Task: estimate the PBE result for WCrAl₁₀ (space group P312).
Answer: lattice constant a 4.875 Å and lattice constant c 8.816 Å

Task: estimate the PBE result for IrO₂ (iridium oxide) (space group P4₂/mnm).
Answer: lattice constant a 4.541 Å and lattice constant c 3.189 Å
Experimentally, it has a = 4.517, c = 3.159 Å (powder, from Ir-Ir distances fitted to Ir L3-edge EXAFS).

Q: What does PBEsol give for Bi substituting for Pt in PdPtSTe (space group Pmm2) (25% Bi)?
A: The lattice constant a is 3.780 Å, the lattice constant b is 3.776 Å, the lattice constant c is 6.476 Å, the mean distance from the doped site to its 4 nearest neighbours is 2.836 Å and the change in volume per atom is 4.468 %.

Task: estimate the PBE result for a thin film exposing the (110) face of GaSb (gallium antimonide) (about 13 Å thick).
Answer: lattice constant a 4.395 Å, lattice constant b 6.215 Å, mean distance to the nearest neighbour 2.681 Å and height between the outermost atoms 11.55 Å

Q: What does PBEsol give for Co3NiSi8 (space group I4/mmm)?
A: The lattice constant a is 5.326 Å and the lattice constant c is 10.63 Å.

Task: estimate the PBEsol result for In₂AlP₂Sb (space group Imm2).
Answer: lattice constant a 4.191 Å, lattice constant b 4.233 Å and lattice constant c 17.87 Å

Task: estimate the PBEsol result for NaLiAsPN₄ (space group I4̄).
Answer: lattice constant a 4.939 Å and lattice constant c 7.142 Å

Q: What does PBEsol give for Se on the P site (4-fold site) in BaPd₂P₂ (space group Fmmm) (1 in 12)?
A: The lattice constant a is 6.188 Å, the lattice constant b is 6.195 Å, the lattice constant c is 19.84 Å, the mean distance from the doped site to its 4 nearest neighbours is 2.543 Å and the change in volume per atom is 0.894 %.

Task: estimate the PBEsol result for Sb on the Cd site in CdZnS₂ (space group Cmc2₁) (under -2% of biaxial strain in the (10-10) plane (on the ordered crystal's own axes), 12.5% Sb).
Answer: lattice constant a 3.859 Å, lattice constant b 6.952 Å, lattice constant c 12.80 Å, mean distance from the doped site to its 4 nearest neighbours 2.654 Å and change in volume per atom -0.294 %

Task: estimate the PBEsol result for Mg₂GeSiO₆ (space group R3).
Answer: lattice constant a 4.860 Å and lattice constant c 13.64 Å

Task: estimate the r2SCAN result for Hf substituting for Sc in C15 ScAl2 (space group Fd-3m) (25% Hf).
Answer: lattice constant a 7.519 Å, mean distance from the doped site to its 16 nearest neighbours 3.142 Å and change in volume per atom -1.489 %

Q: What does PBE+D3(BJ) give for Cl on the S site in NbWS₂Se₂ (space group P6̄m2) (1 in 8)?
A: The lattice constant a is 3.275 Å, the lattice constant c is 12.30 Å, the mean distance from the doped site to its 3 nearest neighbours is 2.505 Å and the change in volume per atom is -0.648 %.

Task: estimate the PBE result for In6P5As (space group P1).
Answer: lattice constant a 4.239 Å, lattice constant b 7.346 Å and lattice constant c 11.21 Å

Q: What does r2SCAN give for Be₂Ir₄GaAl (space group R3̄m)?
A: The lattice constant a is 4.118 Å and the lattice constant c is 20.19 Å.

Q: What does r2SCAN give for BiSi31 (space group P1)?
A: The lattice constant a is 9.097 Å, the lattice constant b is 9.113 Å and the lattice constant c is 10.09 Å.

Q: What does PBE give for B on the C site (site 4 of 4) in SnSi₅C₄Ge₂ (space group P3m1) (1 in 12)?
A: The lattice constant a is 3.404 Å, the lattice constant c is 17.57 Å, the mean distance from the doped site to its 4 nearest neighbours is 2.045 Å and the change in volume per atom is 1.133 %.